DFT results

We ran PBE on TiGeO4 (Cmmm) and found that its shear modulus (Hill average) is 116.5 GPa, its Young's modulus (Hill average) is 293.4 GPa, its Poisson's ratio (Hill average) is 0.260, its longitudinal speed of sound in a polycrystal is 8.489 km/s and its transverse speed of sound in a polycrystal is 4.836 km/s.
When monoclinic Ti4CrMoN6 (C2/m) (+2.4% uniaxial strain along [100]) is calculated with PBEsol, the magnetic moment is 0.19 μB per atom.
We ran PBEsol on face-centered cubic lithium metal (remark: doubtful: the k-mesh, or the interpolation on it, may be too coarse) and found that its density is 0.571 g/cm³, its mean distance to the nearest neighbour is 3.056 Å, its lattice constant a is 4.322 Å and its shortest distance from Li to another atom is 3.056 Å. Measurements on it find a density of 0.5445 g/cm³ (ccp, 78 K) and a = 4.379 Å (β, fcc, low-temperature form).
We ran vdW-DF-C09 on orthorhombic CaCdZn2O4 (Amm2) (+1.5% biaxial strain in the (010) plane) and found that its hole mass (harmonic mean over directions) is 0.596 m_e, its energy relative to the unstrained cell is 3.655 meV/atom and its mean in-plane stress, positive in tension is 2.597 GPa.
When wurtzite indium(III) nitride (P63mc) is calculated with PBEsol, the volume is 15.5 Å³ per atom. In experiments on it, the volume is 15.39 Å³/atom (diffraction).
When HfTiMo2Si8 (Pm) (-1.6% biaxial strain in the (100) plane) is calculated with r2SCAN, the longest distance from Ti to its first shell of neighbours is 2.902 Å and the strain normal to the (100) plane is 1.753 %.
When 3C-silicon carbide (F-43m) (+2.25% biaxial strain in the (110) plane) is calculated with PBE, the static dielectric constant is 10.5. In the lab, unstrained SiC (3C, F-43m) shows a static permittivity of 9.7 (300 K).
When Heusler ZnCo2Ge is calculated with RPBE, the calculated band gap is 0.00 eV.
When tetragonal BTO (at 2.5 GPa) is calculated with PBE (remark: without LO-TO splitting), the highest zone-center phonon is 542 cm⁻¹. Experiment gives BaTiO3 (P4mm) at ambient pressure a highest zone-centre phonon of 515 cm⁻¹ (single crystal, Raman).
When willemite-II silicon nitride (+2% biaxial strain in the (001) plane) is calculated with AM05, the calculated smallest direct gap is 3.994 eV. Experimentally, unstrained Si3N4 (γ, spinel, Fd-3m) has a band gap of 5.05 eV.
We ran HSE06+D3(BJ) on monoclinic MgSn5O6 (Cm) (+1.6% uniaxial strain along [010]) and found that its calculated band gap is 1.93 eV.
We ran PBEsol on cubic vanadium mononitride (Fm-3m) (on the lattice of NbN) and found that its magnetic moment is 0.39 μB per atom.